Chevrel phase HoMo6S8: calculated and measured properties

Volume: calculated: r2SCAN+rVV10 17.82 Å³/atom; DFT-r2SCAN 18.09 Å³/atom; DFT-PBE 18.16 Å³/atom | lab: 17.87 Å³/atom (diffraction)